Computed values

[WC] B2 HfRu (Pm-3m), (110) surface, 11.3 Å film: vacuum work function = 4.46 eV
[rev-vdW-DF2] rocksalt hafnium(IV) carbide (Fm-3m, cubic), (001) face, 11.5 Å film: vacuum work function = 4.44 eV; vs experiment: HfC (Fm-3m): work function 4.63 eV
[DFT-PBE] FeSi-type ruthenium monosilicide, (001) face, 4.7 Å film: vacuum work function = 4.57 eV
[r²SCAN+rVV10] 2H graphite (carbon), isolated sheet, 1 layer (remark: doubtful): vacuum work function = 4.27 eV; vs experiment: C (P63/mmc): work function 4.8 eV (film, 7 layers, Kelvin probe force microscopy in ultra-high vacuum)
[DFT (LDA)] indium monoantimonide (InSb), (100)-oriented slab, about 12 Å thick, with N for the outermost Sb (remark: doubtful): vacuum work function = 5.15 eV
[DFT-PBEsol] hcp Cu (P63/mmc), (0001) surface, 8.2 Å film: vacuum work function = 4.91 eV; vs experiment: Cu (Fm-3m): work function 4.48 eV (approximate, photoelectric threshold)
[DFT-r2SCAN] TaMoS4, isolated sheet: vacuum work function = 6.10 eV
[revPBE] tantalum(IV) selenide (TaSe2), isolated sheet: vacuum work function = 4.55 eV
[DFT-PBEsol] InGaSb2 (Cm), (010) surface, 8.6 Å film: vacuum work function = 4.35 eV
[DFT (LDA)] Fe2AsCl (P4mm, tetragonal), isolated sheet, 3 layers (remark: doubtful): vacuum work function = 5.35 eV
[DFT-PBEsol] Ni3Te2 (P2_1/m, monoclinic), (010) face, 3.7 Å film: vacuum work function = 4.72 eV
[DFT-PBEsol] AgInSn (P3m1, trigonal), (11-20) face, 5.0 Å film: vacuum work function = 4.19 eV